Computed values

r2SCAN gives ZnBe<sub>31</sub>O<sub>32</sub> (#215) a heat of formation of -2.91 eV/atom.
r2SCAN+rVV10 predicts that Mg<sub>2</sub>PtAu (#225) has a heat of formation of -0.71 eV/atom.
AMSET (on r2SCAN's bands) gives La<sub>3</sub>In<sub>5</sub>O<sub>12</sub> (#230) (wavelength: 213, thickness: 1200, diameter: 40, bias: 3, gap: HSE06, bands: semilocal) a photodiode electron mobility μ<sub>n</sub> of 100.3 cm² V⁻¹ s⁻¹ and a hole drift mobility in the photodiode of 2.8 cm² V⁻¹ s⁻¹.
PBEsol predicts that Nb4VO5 (P4/mmm) has a heat of formation of -2.09 eV/atom.
r2SCAN predicts that PbAl<sub>2</sub>O<sub>4</sub> (#40) has a crystallographic density D<sub>x</sub> of 5.42 g/cm3 and a crystal binding energy relative to isolated atoms of 5.77 eV/atom. In the lab, PbAl2O4 (P21) shows a density of 5640 kg/m³.
r2SCAN with the gap of HSE06, with independent particles predicts that orthorhombic CaSiN<sub>2</sub> has a largest principal static electronic refractive index n(0) of 2.10 and a WDD single-effective-oscillator energy E<sub>o</sub> of 8.7 eV.
r2SCAN+rVV10 gives ScSnS<sub>2</sub> (#166) a bulk modulus of 60 GPa.
r2SCAN gives LuBi<sub>3</sub>O<sub>6</sub> (#146) a heat of formation of -1.86 eV/atom.
ensemble Monte Carlo (on r2SCAN's valleys corrected by HSE06) predicts that GaP (#186) (bands: hse06, direction: fastest, kelvin: 300, field: 100, length: 50) (remark: with couplings borrowed from higher states) has a Monte Carlo electron mobility along the field of 370 cm² V⁻¹ s⁻¹.
linear response in r2SCAN gives Mg3MoB8 (P6/mmm) a λ<sub>e</sub>-ph of 0.56.
r2SCAN predicts that CaCu<sub>2</sub>O<sub>4</sub> (#88) has a bulk modulus of 132 GPa.
HSE06 with spin-orbit coupling where it matters, averaged at 300 K predicts that CsAg (#225) has a HSE06 mean hole effective mass m<sub>h</sub>* of 0.42 mₑ.
r2SCAN predicts that La5Pb3Ge (P63/mcm) has a heat of formation of -0.85 eV/atom.
r2SCAN+DMFT at 600 K with a fixed double counting, paramagnetic, with an assumed rate for phonons predicts that MgMn<sub>3</sub>N (#221) (double counting: fixed, bands: r2scan, kelvin: 600) has an electrical resistivity at 600 K from dynamical mean-field theory of 239 μΩ·cm and a Seebeck coefficient S of the paramagnetic phase at T = 600 K from DMFT of -2 μV/K.
r2SCAN predicts that Ni<sub>2</sub>GaO<sub>4</sub> (#51) has a crystallographic density D<sub>x</sub> of 6.04 g/cm3, a ΔE vs. competing phases of 23 meV/atom and a crystal binding energy relative to isolated atoms of 4.83 eV/atom.
r2SCAN gives CrVO4-type InPO<sub>4</sub> (#63) a heat of formation of -2.25 eV/atom.
r2SCAN+rVV10 gives Sb<sub>2</sub>Te<sub>2</sub>Se (#164) a bulk modulus of 31 GPa. Measurements on Sb2Te2Se (R-3m) find a bulk modulus of 44 GPa (powder, high-pressure X-ray diffraction).
r2SCAN+U with independent particles and r2SCAN+U's gap, at long wavelengths gives alpha-Fe2O3 (R-3c) (gap: own, wavelength: 310, thickness: 200) an index of refraction n(λ → ∞) at the independent-particle level of 2.53 and a zero-frequency birefringence at the independent-particle level of 0.152. Experimentally, it has a refractive index of 3 (haematite, at 589 nm, mean value) and a size of the birefringence of 0.28 (haematite, at 589 nm).
r2SCAN+rVV10 predicts that BaSn<sub>2</sub>S<sub>2</sub> (#164) has a volume of 34.4 Å3/atom.
r2SCAN+U gives MgFeScO4 (R3m) a calculated energy band gap of 1.90 eV.
HSE06 predicts that Ga<sub>4</sub>SnO<sub>8</sub> (#12) has a calculated energy band gap of 4.05 eV.
revTPSS predicts that W2CuGa4Al (P-4m2) has a heat of formation of -0.10 eV/atom.
HSE06 gives AgBiTe2 (R-3m) a calculated smallest direct gap of 1.39 eV. Experimentally, AgBiTe2 (rocksalt (B1), Fm-3m) has a band gap of 0.3 eV.
r2SCAN gives LuGa2Al (Cmcm) a phonon-limited electrical resistivity at 300 K in the lowest-resistivity direction of 11.66 μΩ·cm, an electrical resistivity anisotropy ratio (max/min) of 2.28, an electrical resistivity due to phonon scattering at 77 K, calculated with Ziman's formula and the r2SCAN functional of 3.12 μΩ·cm, a phonon-limited (1/ρ)(dρ/dT) at T = 300 K from r2SCAN of 0.359 % per K, an electron transport lifetime τ<sub>tr</sub> at 300 K (Drude model, r2SCAN) of 11.7 fs and a plasma energy ħω_p (r2SCAN) of 4.80 eV.